Simulation summary

compound, space group, case, theory, remark, computed band gap [eV], expt.
ScTi2N3, "Immm, no. 71", "(010)-oriented surface, 4.3 Å film", PBEsol, -, 0.0, -
Pd8AuZn2, "C2/m, no. 12", "(001)-oriented surface, 11.8 Å film", HISS, -, 0.0, -
BaMgAu2Ga, "I-4m2, no. 119", "(100)-oriented surface, 4.4 Å film", BEEF-vdW, -, 0.0, -
Sr2RuCuO6, R3, -, r2SCAN, doubtful: the cell isn't fully relaxed, 0.0, -
NaLiMgZrSe4, "P2/m, no. 10", -, Hartree-Fock, -, 7.4, -
Ti3WRu2, "P4/mmm, no. 123", "(110)-oriented surface, 8.7 Å film", HSE06, -, 0.0, -
TiNb2Mo3, "Amm2, no. 38", "(010)-oriented surface, 4.6 Å film", PBEsol, -, 0.0, -
BaRhPt2Ga4, R-3m, "(10-10) surface, 3.7 Å film", HISS, -, 0.0, -
RuIr5, "P4/mmm, no. 123", "(110)-oriented surface, 5.7 Å film", HSE06, -, 0.0, -
HfZrSnS6, "R3, no. 146", "isolated sheet, 2 layers", r2SCAN+D3(BJ), -, 1.1, -
RaPo3, P4/mbm, "(100) surface, 4.1 Å film", HSE06, -, 0.9, -
MgZnS2, "Pnma, no. 62", "(001)-oriented surface, 20.6 Å film", HSE06, -, 3.3, -
NbNiSn, F-43m, "(110) surface, 6.3 Å film", HSE06, -, 0.0, -
Ag5Al3, "R3m, no. 160", -, HSE06, -, 0.0, -
YIr3AlB, "P63/mmc, no. 194", -, rSCAN, -, 0.0, -
Ti2VCN2, "I4/mmm, no. 139", -, HSE06, -, 0.0, -
Zn2NBr, "Pna21, no. 33", "(100)-oriented surface, 9.3 Å film", PBEsol, -, 1.7, bulk Zn2NBr (Pna21): band gap 3.28 eV
SmAgPb, "P63mc, no. 186", -, TM, -, 0.0, -
Sr2ZnGe2OS6, "P-421m, no. 113", -, DD-PBE0, -, 4.1, band gap 3.73 eV (tetragonal)
ScZr3In3, -, "(0001)-cut slab, about 12 Å thick (on the ordered crystal's own axes), with Cd for the outermost In", HISS, -, 0.0, -
La4N2O, -, "(11-20) film, about 9 Å thick (on the ordered crystal's own axes)", HSE06, -, 0.0, -
double perovskite Ca2FeReO6, -, "(010)-oriented surface, 5.5 Å film", r2SCAN, -, 0.7, "bulk Ca2FeReO6 (monoclinic double perovskite, P21/c): band gap 0.05 eV (approximate, below 150 K, photoelectron spectroscopy)"
FeRhSe2, "P-4m2, no. 115", "isolated sheet, 2 layers", LDA, -, 0.0, -
Fe8Si, "I4/mmm, no. 139", "(101)-oriented surface, 6.2 Å film", HSE06, -, 0.0, -